Simulation summary

At the PBEsol+U level, TiSe$_5$ (Cmcm) (-1.2% biaxial strain in the (010) plane) shows a computed electronic band gap of 0.00 eV. According to HSE06 hybrid DFT, Pt$_{13}$Pd$_2$ (P-1) has a computed electronic band gap of 0.00 eV. According to SCAN+rVV10, WGaBiO6 (P312) has a computed electronic band gap of 1.84 eV. According to HSE06 hybrid DFT, Pt$_5$Pd$_3$Fe (Imm2) (spins alternating (001) planes) has a computed electronic band gap of 0.00 eV. At the r2SCAN+SOC level, a two-dimensional structure of SnNbSe$_4$ (+1% biaxial strain in its plane) shows a computed electronic band gap of 0.00 eV. At the evGW0@r2SCAN level, orthorhombic CaZrO3 (Pnma) (at 4 GPa) shows a computed electronic band gap of 6.14 eV. According to optB86b-vdW, Y4As3Bi (Cmmm) has a computed electronic band gap of 0.00 eV. At the HSE06 hybrid DFT level, hexagonal CrSi$_2$ (+0.5% uniaxial strain along [0001]) shows a computed electronic band gap of 1.24 eV. In experiments on unstrained CrSi2 (C40 hexagonal, P6222), the band gap is 0.35 eV (indirect). According to r2SCAN meta-GGA, AgCo2SbTe4 (I-42m) has a computed electronic band gap of 0.00 eV. At the HSE06 hybrid DFT level, Cu$_3$SbSe$_4$ (I-42m) (-1% uniaxial strain along [001]) shows a computed electronic band gap of 0.00 eV. Measurements on unstrained Cu3SbSe4 (I-42m) find a band gap of 0.3 eV (polycrystal, Goldsmid-Sharp thermal gap from the measured Seebeck maximum). At the DFT (PBEsol) level, ZrHf$_2$SiC$_4$ (P3m1) (P3m1 order with 20% unlike pairs) shows a computed electronic band gap of 0.93 eV. At the GAM level, AgLa$_2$As$_2$O (C2/m) (+1.6% uniaxial strain along [001], other dimensions held) shows a computed electronic band gap of 0.21 eV. According to DFT (PBEsol), PtCu3 (P4/nmm) (+2.4% biaxial strain in the (001) plane) has a computed electronic band gap of 0.00 eV. In experiments on unstrained PtCu3 (disordered fcc (A1), Fm-3m), the band gap is 0 eV (metallic, no gap). At the WC level, SnZrPb$_2$O$_6$ (P4/mmm) shows a computed electronic band gap of 2.13 eV. At the HSE06+D3 level, C$_4$H$_7$BrClNS$_2$ (Cc) (at 0.5 GPa) shows a computed electronic band gap of 3.58 eV. At the r2SCAN-L level, Al$_6$NiCoPt$_2$ (Pm) (+4.5% biaxial strain in the (001) plane, other dimensions held) shows a computed electronic band gap of 0.00 eV.